Simulation summary

1. Fe₄Ir₄Mn₄Al₃Ga in P4̄3m: PBEsol mean atomic volume 12.8 Å³/atom
2. LiH₃S₂ in C2/m: r2SCAN+D3(BJ) mean atomic volume 15.9 Å³/atom
3. barium antimonate (BaSb₂O₆) in P3̄1m: MACE-MPA-0 (machine-learned potential) mean atomic volume 16.4 Å³/atom [observed: volume = 15.59 Å³/atom (294 K, diffraction)]
4. Pb₈Se₃S₅ in P2/m: PBEsol mean atomic volume 26.7 Å³/atom